We ran r2SCAN on a neutral Si vacancy in V2MoSi (space group P42/mmc) (32-atom cell, from the pure elements) and found that its defect formation enthalpy ΔH_f is 5.37 eV.

We ran r2SCAN on the (001) surface plane of Pd6Pt2Nb (space group No. 12) (11.8 Å thick layer) and found that its specific surface energy is 1.62 J m-2.

We ran r2SCAN on a (101) film of Ba4CaZn (about 8 Å thick (on the ordered crystal's own axes), with La for the outermost Ba) and found that its electron work function is 2.67 eV.

When the Cd_Zn defect (next to 6 Cu and 6 Zn) in Zn5Cu4 (space group No. 139) (site fraction 1/15) is calculated with MACE-MPA-0 (machine-learned potential), the energy of substitution is 0.52 eV.

When AlGaMgSe2Te2 (space group No. 5) is calculated with LDA, the formation energy from the elements is -0.67 eV/atom.

When FeCuO3 (space group R-3) is calculated with r2SCAN (remark: not the ground state), the net magnetization is 0.60 Bohr magnetons per atom.

When a film with its surfaces parallel to the (010) planes of RuMo2Nb3 (around 14 Å thick, {110} surface in the parent cubic setting, substitutional Co on the outermost Ru sites) is calculated with PBEsol, the electron work function is 4.34 eV.

We ran PBEsol on FeMnSi2 (space group No. 4) and found that its net magnetization is 0.22 Bohr magnetons per atom.

When CoMg (space group No. 227) is calculated with PBEsol, the unit-cell edge length a is 11.20 angstrom. Experiment gives CoMg (Fd-3m) a = 11.434 Å (diffraction).

When the N_O defect in SnLa3O (space group No. 166) (site fraction 1/7) is calculated with HSE06, the mean density of states in a window of roughly ±0.4 eV centred on E_F is 0.701 states/eV per atom.

We ran vdW-DF2 on the (10-11) surface plane of Ti2N (space group No. 162) (9.7 Å thick layer) and found that its calculated E_gap is 0.00 eV.

We ran SevenNet-l3i5 (machine-learned potential) on InNaP (space group No. 2) and found that its B_0 is 27 GPa.

We ran r2SCAN on a neutral Ni vacancy in SrNiCu2 (space group R3m) (32-atom cell) and found that its average displacement of first-nearest-neighbor atoms away from the defect site is 0.020 angstrom and its displacement d_max of the most displaced host atom is 0.189 angstrom.

We ran optB88-vdW on the F_O defect (site 2 of 4) in Ta2ZrMgO8 (space group No. 3) (site fraction 1/16) and found that its total spin magnetic moment of the cell is 1 Bohr magnetons and its max. atomic spin moment m_s is 0.429 Bohr magnetons.

When HgCd2SeTe2 (space group No. 8) is calculated with N12-SX, the calculated E_gap is 0.78 eV.

When the Ga_Al defect (12-fold site) in Al11Sr3 (space group No. 12) (site fraction 1/22) is calculated with PBEsol, the mean density of states in a window of roughly ±0.4 eV centred on E_F is 0.384 states/eV per atom.